Calculated properties

With r2SCAN+rVV10, we obtain for wurtzite AlN with 8.33% B and 8.33% Lu on the cation sublattice (stress-free, one Al<sub>40</sub>B<sub>4</sub>Lu<sub>4</sub>N<sub>48</sub> SQS, most favourable unconstrained ferroelectric reversal path identified in a cell of 48 f.u.) a volume per cation at the transition state of 21.35 Å^3, a c/a at the transition state of 1.607 and a calculated band gap (at the transition state) of 3.71 eV.

Calculations on an isolated Au adatom on O-terminated TiN(111) (a full O monolayer in place of the next N layer) (not reacted with the substrate) with RPBE (remark: the same calculation in r2SCAN+rVV10 missed its lab check; rests on an intact structure that is metastable against reacting with the surface; an idealized termination) yield an adatom adsorption energy vs. free atom, sign chosen so that positive means bound of 0.05 eV.

Calculations on the addition reaction MoO<sub>2</sub>F<sub>2</sub> + H<sub>2</sub>O → MoO(OH)<sub>2</sub>F<sub>2</sub> in the gas phase with PW6B95-D3(BJ)//ωB97X-D3(BJ) (remark: not checked against measurements) yield an enthalpy of reaction at 298 K of -14.7 kJ/mol.

With ωB97X-D3(BJ), we obtain for the gas-phase transition state leading from MoCl<sub>4</sub> and NH<sub>3</sub> to the oxidative-addition product MoH(NH<sub>2</sub>)Cl<sub>4</sub> (singlet PES) a r_N–H (breaking bond) of 1.44 angstrom, a breaking-bond N-H MBO of 0.29, a d(Mo–N) of the forming bond of 1.99 angstrom, a Mayer bond order (MBO) of the Mo–N bond being formed of 0.99, a d(Mo–H) of the forming bond of 1.65 angstrom and a Mayer bond order (MBO) of the Mo–H bond being formed of 0.62.

With r2SCAN+rVV10+SOC, we obtain for 1T-PtSe<sub>2</sub> (monolayer, free-standing), defect: Li adatom (remark: such values missed their lab check) a (+/0) charge transition level above the VBM of 0.94 eV, a (+/0) charge transition level below the CBM of 0.46 eV, a position of the +1/0 defect transition level relative to E<sub>vac</sub> of -4.81 eV, a (0/−) charge transition level above the VBM of 1.55 eV, a (0/−) charge transition level below the CBM of -0.15 eV and a position of the 0/-1 defect transition level relative to E<sub>vac</sub> of -4.20 eV.

With a collision-limit estimate on ωB97M-V//PBE0-D3(BJ), we obtain for the gas-phase reaction GeCl3(OSiH3) → GeCl3 + OSiH3 (remark: not checked against measurements) a log10(k∞,max/s⁻¹) at 200 °C of -27.5, a log10(k∞,max/s⁻¹) at 300 °C of -19.5 and a log10(k∞,max/s⁻¹) at 400 °C of -13.9.

Calculations on W on Ga's site in β-Ga2O3 in C2/m (on the Ga site with 6 O neighbours at a mean 2.00 Å, net spin 2 μB at charge +1 and 3 μB at charge 0) with DFT-HSE06 (remark: such energies were too low in their lab check) yield a vertical photoionization energy for electron emission from charge state 0 of 1.16 eV.

Calculations on the etch step (*N)SiF3 + HF(g) + H2O(g) → *NH + H2O(g) + SiF4(g) (HF breaking the last Si-N back bond, with H2O as the proton's relay; once the site has reacted with 2 HF; the site also has a dative bond to *NH2) on a-Si<sub>3</sub>N<sub>4</sub> (NH<sub>2</sub> areal density = 4.3 nm⁻², NH areal density = 4.3 nm⁻²) (reacting Si initially bonded to three F (1.61, 1.61, 1.63 Å) and two N (1.72, 2.15 Å), breaking the 1.72 Å bond, cell area 1.16 nm²) with transition-state theory on rev-vdW-DF2//r2SCAN+rVV10 (remark: r2SCAN+rVV10 missed its lab check on barriers; a higher saddle may lie on the way; its edge-sharing tetrahedra may be unusually reactive; one patch of a glass that a learned potential made; one site of one small amorphous model; the surface is metastable, as it has a lower form) yield a log10 of the rate constant in s⁻¹ for passage from the adsorbed state through the TS at 25 °C of -9.3, a log10 of the rate constant in s⁻¹ for passage from the adsorbed state through the TS at 250 °C of -0.4 and a log10 of the rate constant in s⁻¹ for passage from the adsorbed state through the TS at 600 °C of 4.4.

Calculations on RuAl (CsCl structure) Σ3 (112)[1-10] STGB containing Mo substituted for Ru (1.15 solute atoms/nm²) with RPBE (remark: not checked against measurements) yield a minimum E<sub>seg</sub> with respect to an equivalent bulk RuAl site (negative if bound) of -0.63 eV.

Calculations on Al–N(CH<sub>3</sub>)<sub>2</sub> bond scission in Al(N(CH<sub>3</sub>)<sub>2</sub>)2Cl* yielding Al(N(CH<sub>3</sub>)<sub>2</sub>)Cl* and N(CH<sub>3</sub>)<sub>2</sub>* on the Al/Rh-terminated RhAl(110) slab with r2SCAN+rVV10//rev-vdW-DF2 (remark: this method puts whole depositions too far uphill) yield a surface reaction energy ΔE, each adsorbate in its own cell of 0.07 eV.

Calculations on pseudomorphic Os on Mo(110) with rev-vdW-DF2 (remark: the same calculation in r2SCAN+rVV10 missed its lab check on wetting) yield a formation energy per atom of monolayer 1 relative to the unstrained bulk metal (negative = wetting) of 0.26 eV, an energy cost per atom of growing monolayer 2 from strain-free bulk metal of 0.57 eV, an energy cost per atom of growing monolayer 3 from strain-free bulk metal of 0.40 eV, an areal energy cost of depositing the first monolayer from the bulk metal (negative if favorable) of 0.59 J/m^2, an energy released per atom on forming the first monolayer from free gas-phase atoms (positive if exothermic) of 8.45 eV and a first-monolayer subsurface energy relative to the surface overlayer, per atom (negative if burial is favoured) of 0.29 eV.

Calculations on an O atom (neighbours Ga at 1.86 Å (which has 4 O), In at 2.16 Å (5 O), Zn at 2.18 Å (4 O), In at 2.18 Å (4 O); 2.62 Å from the defect) at an O vacancy holding one H (charge +1; as H on metal; the missing O was bonded to 2 In and 1 Zn; nearest metals Zn at 1.9 Å, In at 2.1 Å, In at 2.3 Å, Ga at 3.2 Å and Ga at 3.3 Å) in amorphous phase of InGaZnO<sub>4</sub> (270 K/ps quench) with LAK ΔSCF on r2SCAN geometries (remark: not checked against measurements; a learned potential made the glass; without the cell's charged background, about 0.2 eV higher per unit of positive charge) yield a XPS chemical shift ΔE<sub>b</sub> of the O 1s level relative to its mean in the defect-free film of 0.35 eV.

In experiments on Mo2N (I41/amd), the formation enthalpy is -81.89 kJ/mol (powder, 298 K, combustion calorimetry). Calculations on Mo<sub>2</sub>N in I4<sub>1</sub>/amd with optB86b-vdW on r2SCAN geometries yield a formation energy of -0.39 eV atom⁻¹.

Calculations on a C atom (bonded to 2 H, O and C) of intact adsorbed EtOH on clean AlN(10-10) surface (adsorbed at an areal density of 1.08/nm²) with r2SCAN ΔSCF on r2SCAN+rVV10 geometries (remark: not checked against measurements; at best metastable, as a reacted form is lower) yield a core-level C 1s binding-energy shift (relative to C bonded to 2 H, O and C in gaseous EtOH) of 0.00 eV, an initial-state part of the C 1s shift (relative to C bonded to 2 H, O and C in gaseous EtOH) of 1.50 eV and a final-state (screening) part of the C 1s shift (relative to C bonded to 2 H, O and C in gaseous EtOH) of -1.50 eV.

With HSE06 on r2SCAN+rVV10 geometries, we obtain for In-substituted wurtzite AlN (8.33% cation-site substitution) (stress-free, one Al<sub>44</sub>In<sub>4</sub>N<sub>48</sub> SQS, most favourable unconstrained ferroelectric reversal path identified in a cell of 48 f.u.) a calculated band gap (at the transition state) of 4.46 eV.

Calculations on a Ta atom (bonded to 5 Cl, and to O of the surface) of intact adsorbed TaCl5 on α-Al<sub>2</sub>O<sub>3</sub> (0001) (hydroxylated, bridging OH: 15.3 nm⁻²) (adsorbed at an areal density of 0.73/nm²) with r2SCAN ΔSCF on r2SCAN+rVV10 geometries (remark: its lab check passed, but had no case like this; its calibration, in a metal, may not carry over; a bond of the surface opens; less sure, as electrons probably drifted into a level that the hole pulls down; less sure for a transition metal in a compound) yield a binding energy E<sub>b</sub> of the tantalum 4f7/2 level with respect to the vacuum level of the surface without adsorbates (calibrated to one measured line) of 31.35 eV.